Simulation summary

Sr24ZrSn3O32 (Pm-3m) was studied in r2SCANh, where its computed band gap E<sub>g</sub> equals 4.00 eV.

β-Mg2P2O7 (C2/m) was studied in an optimally tuned hybrid, where its computed band gap E<sub>g</sub> equals 9.61 eV.

Within HSE06, NaNdO<sub>2</sub> (I4<sub>1</sub>/amd, No. 141) (remark: 4f levels left out) is found to have a computed band gap E<sub>g</sub> of 4.95 eV.

Within HSE06, BaGa2GeSe6 (P1) is found to have a computed band gap E<sub>g</sub> of 2.85 eV. Experimentally, BaGa2GeSe6 (trigonal, R3) has a band gap of 2.22 eV.

Within r²SCAN, Pr<sub>3</sub>NiSn<sub>2</sub> (Pnma, No. 62) (remark: 4f levels left out) is found to have a computed band gap E<sub>g</sub> of 0.00 eV.

Bi<sub>2</sub>PdO<sub>4</sub> (P4/ncc, No. 130) was studied in G0W0 with spin-orbit coupling, where its computed band gap E<sub>g</sub> equals 1.20 eV.

Within G0W0 with spin-orbit coupling, Tl<sub>2</sub>MgSe<sub>2</sub> (R-3m, No. 166) is found to have a computed band gap E<sub>g</sub> of 0.94 eV.

Within r2SCAN+rVV10, Sr<sub>2</sub>ZnAsN (P4/mmm, No. 123) is found to have a computed band gap E<sub>g</sub> of 0.00 eV.

Li<sub>3</sub>Al<sub>2</sub>CrO<sub>6</sub> (C2/m, No. 12) was studied in HSE06, where its computed band gap E<sub>g</sub> equals 5.72 eV.

SrTa<sub>2</sub>O<sub>3</sub>(PO<sub>4</sub>)<sub>2</sub> (R-3m, No. 166) was studied in HSE06, where its computed band gap E<sub>g</sub> equals 4.22 eV.

Within r²SCAN, UIr<sub>2</sub>Ge<sub>2</sub> (P4/nmm, No. 129) (nonmagnetic calculation) is found to have a computed band gap E<sub>g</sub> of 0.00 eV.

Sr<sub>3</sub>WN<sub>4</sub> (P-42<sub>1</sub>c, No. 114) was studied in HSE06, where its computed band gap E<sub>g</sub> equals 3.22 eV.

Ba<sub>9</sub>Sn<sub>3</sub>O<sub>2</sub> (P-3m1, No. 164) was studied in HSE06, where its computed band gap E<sub>g</sub> equals 0.00 eV.

MoSeS (P-3m1, No. 164) was studied in DD-r2SCANH with spin-orbit coupling, where its computed band gap E<sub>g</sub> equals 1.24 eV. As measured, MoSeS (P3m1) has an optical gap of 1.68 eV (film, 1 layer, photoluminescence).

Within HSE06, Na2PdSe2 (Cmc21) is found to have a computed band gap E<sub>g</sub> of 1.53 eV.

AcNbO<sub>4</sub> (I4<sub>1</sub>/a, No. 88) was studied in GW (G0W0 from r2SCAN), where its computed band gap E<sub>g</sub> equals 6.70 eV.